Computed values

VCr in Fd-3m, cubic by r2SCAN meta-GGA (remark: the magnetic order is undecided) -> net spin moment 0.00 μ_B/atom
VBO<sub>4</sub> in I4<sub>1</sub>/amd, tetragonal by r2SCAN meta-GGA -> G-modulus 180 GPa, Young's modulus 445 GPa
V<sub>3</sub>Mo<sub>7</sub>Se<sub>18</sub> in R-3m, rhombohedral by r2SCAN meta-GGA -> average volume per atom 20.9 A^3/atom
LiCuTe in R-3m, rhombohedral by HSE06 hybrid DFT -> calculated direct band gap 2.33 eV
ScTc<sub>2</sub> in Fd-3m, cubic by r2SCAN, harmonic -> softest optical mode frequency at the Γ point (r2SCAN, negative for an unstable mode) 118 cm-1, largest vibrational wavenumber at the Brillouin-zone centre (r2SCAN, LO shift omitted) 310 cm-1, minimum r2SCAN phonon frequency at cell-doubling zone-boundary points (negative if imaginary) 70 cm-1, phonon ω<sub>min</sub> (r2SCAN, negative if imaginary, else 0) 0 cm-1, phonon cutoff frequency from r2SCAN 310 cm-1, phonon DOS centroid (r2SCAN) 171 cm-1
BaLaY<sub>3</sub>Si<sub>3</sub>O<sub>13</sub> in P-1, triclinic by HSE06 hybrid DFT -> calculated direct band gap 6.52 eV, calculated E<sub>g</sub>^SOC 6.52 eV
Cu<sub>3</sub>Mg<sub>2</sub>SbO<sub>6</sub> in R-3c, rhombohedral by Boltzmann equation in r2SCAN -> fractional contribution of intermode tunnelling to κ<sub>ph</sub> at T = 300 K from the phonon Boltzmann equation in r2SCAN 3.05 %, κ<sub>L</sub>,max/κ<sub>L</sub>,min (r2SCAN, 300 K) 1.2, lattice thermal conductivity along the least conductive direction at 300 K (r2SCAN) 13.46 W/(m·K), mean phonon Γ/ω (r2SCAN, 300 K) 1.1 %, isotropic average of the lattice thermal conductivity tensor at 300 K (Boltzmann transport, r2SCAN meta-GGA) 14.27 W/(m·K)
YTiWO5N in Pna21 by HSEsol -> calculated band gap 3.44 eV
Li2Al4NbVN8 in P21 by r2SCAN meta-GGA -> G-modulus 78 GPa, Young's modulus 198 GPa
Ti<sub>2</sub>Mo<sub>2</sub>C<sub>3</sub> in C2/m, monoclinic, (201) face by r2SCAN meta-GGA -> E<sub>vac</sub> − E<sub>F</sub> 3.89 eV
NdInO<sub>3</sub> in P6<sub>3</sub>cm, hexagonal by r2SCAN+rVV10 -> ΔH<sub>f</sub> -2.80 eV/atom
GdNbO<sub>3</sub> in Pca2<sub>1</sub>, orthorhombic by HSE06, on the structure from r2SCAN, of the electrons alone, at long wavelengths -> optical birefringence from the HSE06 hybrid functional 0.880, HSE06 refractive index 2.618
MgZn<sub>3</sub>Se<sub>4</sub> in I-42m, tetragonal, (102) face by r2SCAN meta-GGA -> E<sub>surf</sub> 0.44 J/m2
TiGeTe in P4/nmm, tetragonal by G₀W₀@r2SCAN -> G0W0 electron lifetime at 2 eV 5.2 fs, hot-electron inelastic mean free path at 2 eV calculated with G0W0 1.0 nm, hot-electron inelastic mean free path at 5 eV calculated with G0W0 1.3 nm, τ<sub>h</sub> at 2 eV (G₀W₀) 8.5 fs, inelastic mean free path (IMFP) of 2 eV holes from G₀W₀ 4.3 nm
V<sub>6</sub>O<sub>13</sub> in C2/m, monoclinic by r2SCAN+U -> average volume per atom 11.4 A^3/atom; vs experiment: volume 11.49 Å³/atom (diffraction)
Na<sub>2</sub>Ca(O<sub>2</sub>)<sub>2</sub> in Immm, orthorhombic by BSE on r2SCAN -> linear dichroism at the O 1s absorption edge 16.28 Mb, energy of the first O K-edge peak below the conduction band minimum (BSE) 4.8 eV